First-principles data

TaW6 (R-3, No. 148) by EAM (force field) -> elastic constant C44 137.9 GPa, Poisson's ratio (Hill average) 0.290, longitudinal speed of sound in a polycrystal 5.046 km/s, transverse speed of sound in a polycrystal 2.745 km/s, elastic Debye temperature 361.1 K
Pb3SnS3Se (R3m, No. 160) by PET-OMAD-S (machine-learned potential) -> elastic constant C44 45.33 GPa, Poisson's ratio (Hill average) 0.300, longitudinal speed of sound in a polycrystal 3.403 km/s, transverse speed of sound in a polycrystal 1.820 km/s, elastic Debye temperature 204.7 K
TiV (P4/nmm) by MACE-MPA-0 (machine-learned potential) -> elastic constant C44 6.33 GPa, Poisson's ratio (Hill average) 0.425, longitudinal speed of sound in a polycrystal 4.854 km/s, transverse speed of sound in a polycrystal 1.754 km/s, elastic Debye temperature 239.4 K; vs experiment: TiV (alloy, Im-3m): Debye temperature 262 K (calorimetric, low-temperature specific heat)
BaCo2B2 (I4/mmm) by MACE-MPA-0 (machine-learned potential) -> elastic constant C44 30.07 GPa, Poisson's ratio (Hill average) 0.243, longitudinal speed of sound in a polycrystal 4.869 km/s, transverse speed of sound in a polycrystal 2.837 km/s, elastic Debye temperature 375.2 K
CaRu4Sn6 (I-42m, No. 121) by PET-OMAD-S (machine-learned potential) -> elastic constant C44 71.89 GPa, Poisson's ratio (Hill average) 0.278, longitudinal speed of sound in a polycrystal 4.936 km/s, transverse speed of sound in a polycrystal 2.737 km/s, elastic Debye temperature 330.1 K
La5SiTe4 (I4/m, No. 87) by MACE-MPA-0 (machine-learned potential) -> elastic constant C44 15.79 GPa, Poisson's ratio (Hill average) 0.275, longitudinal speed of sound in a polycrystal 3.791 km/s, transverse speed of sound in a polycrystal 2.112 km/s, elastic Debye temperature 217.3 K
BaCuAs (I41md, No. 109) by DFT (PBEsol) -> elastic constant C44 33.45 GPa, Poisson's ratio (Hill average) 0.249, longitudinal speed of sound in a polycrystal 4.086 km/s, transverse speed of sound in a polycrystal 2.362 km/s, elastic Debye temperature 270.0 K
PbSn4SeTe4 (I4/mmm, No. 139) by SevenNet-0 (machine-learned potential) -> elastic constant C44 10.07 GPa, Poisson's ratio (Hill average) 0.269, longitudinal speed of sound in a polycrystal 3.146 km/s, transverse speed of sound in a polycrystal 1.770 km/s, elastic Debye temperature 184.0 K; vs experiment: Pb0.2Sn0.8Se0.2Te0.8 (alloy, Fm-3m): Debye temperature 190.5 K (from elastic constants, from measured sound speeds)
YTi2Co3 (P4/mmm, No. 123) by MACE-MPA-0 (machine-learned potential) -> elastic constant C44 34.12 GPa, Poisson's ratio (Hill average) 0.336, longitudinal speed of sound in a polycrystal 5.289 km/s, transverse speed of sound in a polycrystal 2.631 km/s, elastic Debye temperature 356.6 K
Pt3Cu2 (P4/m) by MEAM (force field) -> elastic constant C44 71.27 GPa, Poisson's ratio (Hill average) 0.386, longitudinal speed of sound in a polycrystal 4.039 km/s, transverse speed of sound in a polycrystal 1.741 km/s, elastic Debye temperature 243.4 K
Ta2CoAl3 (P63/mmc, No. 194) by PET-OMat-S (machine-learned potential) -> elastic constant C44 119.8 GPa, Poisson's ratio (Hill average) 0.226, longitudinal speed of sound in a polycrystal 5.733 km/s, transverse speed of sound in a polycrystal 3.410 km/s, elastic Debye temperature 458.5 K
RuCo2Ag (P3m1) by SevenNet-0 (machine-learned potential) -> elastic constant C44 34.53 GPa, Poisson's ratio (Hill average) 0.387, longitudinal speed of sound in a polycrystal 5.327 km/s, transverse speed of sound in a polycrystal 2.288 km/s, elastic Debye temperature 323.2 K
FeCo3Ni2 (P3m1, No. 156) by EAM (force field) -> elastic constant C44 51.66 GPa, Poisson's ratio (Hill average) 0.338, longitudinal speed of sound in a polycrystal 5.347 km/s, transverse speed of sound in a polycrystal 2.644 km/s, elastic Debye temperature 396.0 K
Pb2SnSTe2 (P-3m1, No. 164) by SevenNet-l3i5 (machine-learned potential) -> elastic constant C44 32.80 GPa, Poisson's ratio (Hill average) 0.283, longitudinal speed of sound in a polycrystal 3.106 km/s, transverse speed of sound in a polycrystal 1.707 km/s, elastic Debye temperature 179.1 K
Mg3Zr4 (P63/m, No. 176) by PET-OMAD-S (machine-learned potential) -> elastic constant C44 26.45 GPa, Poisson's ratio (Hill average) 0.302, longitudinal speed of sound in a polycrystal 4.770 km/s, transverse speed of sound in a polycrystal 2.541 km/s, elastic Debye temperature 302.2 K
Cs2MoOF5 (I4mm, No. 107) by DFT (PBEsol) -> elastic constant C44 5.27 GPa, largest spin moment on one atom 0.505 μB, Poisson's ratio (Hill average) 0.333, longitudinal speed of sound in a polycrystal 2.292 km/s, transverse speed of sound in a polycrystal 1.148 km/s, elastic Debye temperature 139.3 K